[LDA] tetragonal AgCuAu2 (space group P4/mmm, No. 123): near-Fermi-level density of states (DOS, window half-width ≈ 0.2 eV) = 0.294 states/eV per atom, average electron speed at the Fermi level = 10.58 10⁵ m/s
[PBE] trigonal RuCoNiGe6 (space group P3m1, No. 156), sheared by +1.8% between the [1-100] and [0001] axes: near-Fermi-level density of states (DOS, window half-width ≈ 0.2 eV) = 0.445 states/eV per atom
[r2SCAN] rhombohedral VWCN (space group R3m, No. 160), +2% [0001] uniaxial strain: near-Fermi-level density of states (DOS, window half-width ≈ 0.2 eV) = 0.409 states/eV per atom, average electron speed at the Fermi level = 4.751 10⁵ m/s, elastic strain energy = 4.167 meV atom⁻¹, uniaxial stress (tension positive) = 6.890 GPa
[LDA] CoNiSi2 (space group P21), +2% uniaxial strain along [001]: near-Fermi-level density of states (DOS, window half-width ≈ 0.2 eV) = 0.409 states/eV per atom, elastic strain energy = 2.771 meV atom⁻¹, uniaxial stress (tension positive) = 4.252 GPa
[WC] cubic Mg2PtGa (space group F-43m, No. 216), cell parameters taken from Li2PtGa: near-Fermi-level density of states (DOS, window half-width ≈ 0.2 eV) = 0.243 states/eV per atom, average electron speed at the Fermi level = 10.25 10⁵ m/s
[LDA (VWN)] rhombohedral TaHfCN (space group R3m, No. 160): near-Fermi-level density of states (DOS, window half-width ≈ 0.2 eV) = 0.293 states/eV per atom, average electron speed at the Fermi level = 7.793 10⁵ m/s
[WC] In2NiSn (space group P3m1), at 8 GPa: near-Fermi-level density of states (DOS, window half-width ≈ 0.2 eV) = 0.505 states/eV per atom
[PBE] rhombohedral In2PBi (space group R3m, No. 160), -2.4% [11-20] uniaxial strain: near-Fermi-level density of states (DOS, window half-width ≈ 0.2 eV) = 0.153 states/eV per atom, average electron speed at the Fermi level = 3.971 10⁵ m/s
[AM05] tetragonal ordered Zr0.5Ti0.5Se2 (space group P-4m2, No. 115) (remark: doubtful): near-Fermi-level density of states (DOS, window half-width ≈ 0.2 eV) = 0.123 states/eV per atom
[r2SCAN] monoclinic CoPt3Si4 (space group Pm, No. 6): near-Fermi-level density of states (DOS, window half-width ≈ 0.2 eV) = 0.261 states/eV per atom
[PBEsol] tetragonal GdPtBi (space group P4_2/mmc, No. 131) (remark: doubtful): near-Fermi-level density of states (DOS, window half-width ≈ 0.2 eV) = 0.841 states/eV per atom, spin polarisation of the electronic states near the Fermi level = -33.92 %
[PBE+rVV10L] hexagonal indium(II) selenide (space group P6_3/mmc, No. 194): near-Fermi-level density of states (DOS, window half-width ≈ 0.2 eV) = 0.355 states/eV per atom
[revPBE] orthorhombic Ag5PdSn2 (space group Pmm2, No. 25): near-Fermi-level density of states (DOS, window half-width ≈ 0.2 eV) = 0.292 states/eV per atom
[r2SCAN] tetragonal Ga2PC2 (space group I4/mmm, No. 139): near-Fermi-level density of states (DOS, window half-width ≈ 0.2 eV) = 0.311 states/eV per atom
[PBE] orthorhombic zirconium digermanide (space group Cmcm, No. 63), +1.2% [100] uniaxial strain: near-Fermi-level density of states (DOS, window half-width ≈ 0.2 eV) = 0.258 states/eV per atom
[r²SCAN+rVV10] rhombohedral TiWN2 (space group R-3m, No. 166), at p = 6 GPa: near-Fermi-level density of states (DOS, window half-width ≈ 0.2 eV) = 0.488 states/eV per atom, average electron speed at the Fermi level = 6.282 10⁵ m/s
[r2SCAN] GaGeN2 (space group P63/mmc): near-Fermi-level density of states (DOS, window half-width ≈ 0.2 eV) = 0.335 states/eV per atom
[PBE] TiVO4 (space group Cmmm), +1% biaxial strain in the (010) plane, other dimensions held: near-Fermi-level density of states (DOS, window half-width ≈ 0.2 eV) = 0.493 states/eV per atom, spin polarisation of the electronic states near the Fermi level = 99.95 %, largest on-site spin moment = 1.083 μ_B
[PBEsol] Fe5Co4Ni (space group P4/mmm): near-Fermi-level density of states (DOS, window half-width ≈ 0.2 eV) = 0.923 states/eV per atom, spin polarisation of the electronic states near the Fermi level = -66.44 %, largest on-site spin moment = 2.822 μ_B
[revPBE] hexagonal Li2PbSi (space group P6_3/mmc, No. 194), cell parameters taken from Mg2PbSi (remark: doubtful): near-Fermi-level density of states (DOS, window half-width ≈ 0.2 eV) = 0.380 states/eV per atom
[PBEsol] TbLaTe6, two-dimensional crystal: near-Fermi-level density of states (DOS, window half-width ≈ 0.2 eV) = 0.939 states/eV per atom, spin polarisation of the electronic states near the Fermi level = -73.81 %, largest on-site spin moment = 5.874 μ_B
[PBEsol] tetragonal PbCdH4 (space group P4/mmm, No. 123): near-Fermi-level density of states (DOS, window half-width ≈ 0.2 eV) = 0.134 states/eV per atom
[r2SCAN] L10 FePt (space group P4/mmm), +1% biaxial strain in the (001) plane, other dimensions held: near-Fermi-level density of states (DOS, window half-width ≈ 0.2 eV) = 0.648 states/eV per atom, average electron speed at the Fermi level = 5.082 10⁵ m/s, spin polarisation of the electronic states near the Fermi level = -59.53 %, largest on-site spin moment = 3.287 μ_B, elastic strain energy = 3.595 meV atom⁻¹, half-trace of the in-plane stress tensor (compression negative) = 4.381 GPa [experimental value: FePt (P4/mmm): ordered moment = 2.8 μB (for Fe, by neutron diffraction, on a bulk sample)]
[PBE] trigonal CuBiS2 (space group P3m1, No. 156), at p = 6 GPa: near-Fermi-level density of states (DOS, window half-width ≈ 0.2 eV) = 0.574 states/eV per atom, average electron speed at the Fermi level = 4.265 10⁵ m/s
[PBEsol] Li2Ca4ZnCd (space group R-3m): near-Fermi-level density of states (DOS, window half-width ≈ 0.2 eV) = 0.974 states/eV per atom
[WC] L12 LaTl3 (space group Pm-3m): near-Fermi-level density of states (DOS, window half-width ≈ 0.2 eV) = 0.528 states/eV per atom, average electron speed at the Fermi level = 6.408 10⁵ m/s
[PBE] trigonal RuCoNi (space group P3m1, No. 156), (0001) plane strained biaxially by +3%: near-Fermi-level density of states (DOS, window half-width ≈ 0.2 eV) = 1.474 states/eV per atom, average electron speed at the Fermi level = 2.886 10⁵ m/s, spin polarisation of the electronic states near the Fermi level = -18.49 %, largest on-site spin moment = 1.458 μ_B
[vdW-DF-cx] Zr3Mo3GaSn (space group R3), +2.25% uniaxial strain along [1-100]: near-Fermi-level density of states (DOS, window half-width ≈ 0.2 eV) = 1.048 states/eV per atom
[LDA] cubic Cs2TlVF6 (space group Fm-3m, No. 225) (remark: doubtful: the average over energy may be far from the value at the Fermi level itself, and can even change the other way): near-Fermi-level density of states (DOS, window half-width ≈ 0.2 eV) = 0.763 states/eV per atom
[PBE] Ni5Hg4Ga (space group P4/m): near-Fermi-level density of states (DOS, window half-width ≈ 0.2 eV) = 0.605 states/eV per atom
[PBE+SOC] trigonal Ti5VC4 (space group P-3m1, No. 164): near-Fermi-level density of states (DOS, window half-width ≈ 0.2 eV) = 0.426 states/eV per atom
[r2SCAN] cubic MgCd2 (space group Fd-3m, No. 227), cell parameters taken from MgZn2: near-Fermi-level density of states (DOS, window half-width ≈ 0.2 eV) = 0.181 states/eV per atom, G_VRH = 93.46 GPa, VRH Young's modulus = 247.0 GPa, c11 = 313.9 GPa, c12 = 188.7 GPa, c44 = 122.2 GPa